Calculated properties

At the GGA-PBE level, ZrTiSi<sub>2</sub> (#31) shows a density of states within about 0.2 eV of the Fermi level of 0.306 states/eV per atom.
According to r²SCAN, hcp Hf (P63/mmc) has a density of states within about 0.2 eV of the Fermi level of 0.719 states/eV per atom.
At the GGA-PBEsol level, LaFeO<sub>3</sub> (#221) (under 6 GPa pressure) shows a density of states within about 0.2 eV of the Fermi level of 0.481 states/eV per atom, a spin polarisation near the Fermi level of -65.81 % and a largest spin moment on one atom of 2.308 μB. When LaFeO3 (Pnma) at ambient pressure is measured, the ordered moment is 4.6 μB (for Fe).
According to LDA, Mo2Al3 (I4/mmm) has a density of states within about 0.2 eV of the Fermi level of 0.525 states/eV per atom.
At the GGA-PBE level, AuAl (#166) shows a density of states within about 0.2 eV of the Fermi level of 0.358 states/eV per atom, a mean Fermi velocity of 11.16 10⁵ m/s and an energy relative to the P21/m structure of 104.5 meV/atom.
According to GGA-PBE, MnCoPtNi (#47) (ε<sub>biax</sub> = +4.5% in the (001) plane) has a density of states within about 0.2 eV of the Fermi level of 1.093 states/eV per atom, a mean Fermi velocity of 2.951 10⁵ m/s, a spin polarisation near the Fermi level of -38.09 %, a largest spin moment on one atom of 3.344 μB, an energy relative to the unstrained cell of 26.98 meV/atom and a mean in-plane stress, positive in tension of 7.515 GPa.
At the GGA-PBE level, Fe2Co3Pt3 (Fmmm) shows a density of states within about 0.2 eV of the Fermi level of 0.824 states/eV per atom, a spin polarisation near the Fermi level of -59.62 % and a largest spin moment on one atom of 2.926 μB.
At the optB88-vdW level, SnGe<sub>7</sub>Si<sub>2</sub> (#160) (ε<sub>biax</sub> = -1% in the (0001) plane) shows a density of states within about 0.2 eV of the Fermi level of 0.054 states/eV per atom.
At the vdW-DF-C09 level, FeNi2O3 (P-3m1) (+1.6% biaxial strain in the (10-10) plane, other dimensions held) (remark: not the ground state) shows a density of states within about 0.2 eV of the Fermi level of 1.007 states/eV per atom, a spin polarisation near the Fermi level of -43.02 %, a largest spin moment on one atom of 3.629 μB, an energy relative to the unstrained cell of 4.566 meV/atom and a mean in-plane stress, positive in tension of 5.146 GPa.
At the r²SCAN level, MnAu (#221) (remark: not the ground state) shows a density of states within about 0.2 eV of the Fermi level of 0.413 states/eV per atom, a mean Fermi velocity of 9.487 10⁵ m/s, a spin polarisation near the Fermi level of -33.42 % and a largest spin moment on one atom of 4.167 μB. In experiments on MnAu (phase not stated), the ordered moment is 4.6 μB (for Mn, neutron diffraction).
According to r²SCAN+rVV10, NiNbS<sub>4</sub> (#187) (ε<sub>biax</sub> = -1.2% in the (0001) plane) has a density of states within about 0.2 eV of the Fermi level of 0.510 states/eV per atom, an energy relative to the unstrained cell of 3.963 meV/atom and a mean in-plane stress, positive in tension of -2.727 GPa.
At the LDA level, PtIn2 (Fm-3m) shows a density of states within about 0.2 eV of the Fermi level of 0.367 states/eV per atom and a mean Fermi velocity of 11.69 10⁵ m/s.
At the LAK level, Ni<sub>3</sub>GeSi (#63) (sheared by +4.5% between the [001] and [100] axes) shows a density of states within about 0.2 eV of the Fermi level of 0.403 states/eV per atom.
At the GGA-PBE level, TaC (#189) (in the unit cell of TaN) shows a density of states within about 0.2 eV of the Fermi level of 0.660 states/eV per atom.
At the r²SCAN+D4 level, SrAu<sub>4</sub>CTe (#160) shows a density of states within about 0.2 eV of the Fermi level of 0.620 states/eV per atom.
According to GGA-PBE, NbRu<sub>2</sub> (#181) (under 4.5 GPa pressure) has a density of states within about 0.2 eV of the Fermi level of 1.226 states/eV per atom.
According to BLYP, CoNi (#194) (in the unit cell of CoCu) has a density of states within about 0.2 eV of the Fermi level of 1.189 states/eV per atom, a mean Fermi velocity of 3.023 10⁵ m/s, a spin polarisation near the Fermi level of -73.90 % and a largest spin moment on one atom of 1.728 μB. Experiment gives unstrained CoNi (alloy, Fm-3m) an ordered moment of 1.8 μB (for Co, neutron diffuse scattering).
At the BLYP level, rock-salt NbN shows a density of states within about 0.2 eV of the Fermi level of 0.528 states/eV per atom and a mean Fermi velocity of 7.590 10⁵ m/s.
At the GGA-PBEsol level, Sr<sub>2</sub>ZrRuO<sub>6</sub> (#12) (uniaxial strain ∥ [100]: -0.75%) shows a density of states within about 0.2 eV of the Fermi level of 0.258 states/eV per atom, a spin polarisation near the Fermi level of -94.83 %, a largest spin moment on one atom of 1.060 μB, an energy relative to the unstrained cell of 0.452 meV/atom and a uniaxial stress, positive in tension of -1.451 GPa.
According to LDA, Li<sub>2</sub>PdCd (#225) has a density of states within about 0.2 eV of the Fermi level of 0.311 states/eV per atom and a mean Fermi velocity of 9.206 10⁵ m/s.
At the GGA-PBE level, Ni<sub>2</sub>Cu<sub>2</sub>N (#123) (uniaxial strain ∥ [110]: +0.8%) (remark: doubtful) shows a density of states within about 0.2 eV of the Fermi level of 0.622 states/eV per atom and a spin polarisation near the Fermi level of -38.99 %.
According to GGA-PBEsol, Mg5LaY4 (P4/mmm) (-1.5% uniaxial strain along [100]) has a density of states within about 0.2 eV of the Fermi level of 1.216 states/eV per atom.
At the PBE+D3 level, rock-salt SnP (Fm-3m) shows a density of states within about 0.2 eV of the Fermi level of 0.317 states/eV per atom and a mean Fermi velocity of 13.91 10⁵ m/s.
According to GGA-PBEsol, Ti<sub>2</sub>CrN<sub>3</sub> (#71) ((001) biaxial strain, ε<sub>∥</sub> = +1.6%, ε<sub>⊥</sub> = 0) has a density of states within about 0.2 eV of the Fermi level of 0.392 states/eV per atom, a spin polarisation near the Fermi level of -16.28 %, a largest spin moment on one atom of 2.057 μB and a mean in-plane stress, positive in tension of 10.43 GPa.
At the GGA-PBE level, NbWO<sub>4</sub> (#65) (ε<sub>biax</sub> = +2.4% in the (001) plane) shows a density of states within about 0.2 eV of the Fermi level of 0.499 states/eV per atom, an energy relative to the unstrained cell of 20.55 meV/atom and a mean in-plane stress, positive in tension of 11.80 GPa.
At the GGA-PBEsol level, face-centered cubic Mo shows a density of states within about 0.2 eV of the Fermi level of 1.298 states/eV per atom and a mean Fermi velocity of 5.376 10⁵ m/s.
According to GGA-PBE, Fe<sub>2</sub>CoNi (#10) has a density of states within about 0.2 eV of the Fermi level of 0.976 states/eV per atom, a mean Fermi velocity of 2.687 10⁵ m/s, a spin polarisation near the Fermi level of -36.60 % and a largest spin moment on one atom of 2.437 μB.
According to SCAN, Ti2Sn (P63/mmc) (remark: doubtful) has a density of states within about 0.2 eV of the Fermi level of 0.442 states/eV per atom.
At the LDA level, Hg<sub>3</sub>Bi<sub>2</sub> (#224) (remark: doubtful) shows a density of states within about 0.2 eV of the Fermi level of 0.378 states/eV per atom.
According to GGA-PBEsol, HfNbCr<sub>2</sub>Mo<sub>4</sub> (#123) (remark: doubtful: the average over energy may be far from the value at the Fermi level itself, and can even change the other way) has a density of states within about 0.2 eV of the Fermi level of 0.682 states/eV per atom.
At the GGA-PBEsol level, Fe<sub>2</sub>Co<sub>2</sub>Ni (#160) (uniaxial strain ∥ [11-20]: -1.5%) (remark: doubtful) shows a density of states within about 0.2 eV of the Fermi level of 1.115 states/eV per atom.
According to r²SCAN, AuInSe2 (P3m1) (on the lattice of AuInS2) has a density of states within about 0.2 eV of the Fermi level of 0.153 states/eV per atom and a mean Fermi velocity of 3.688 10⁵ m/s.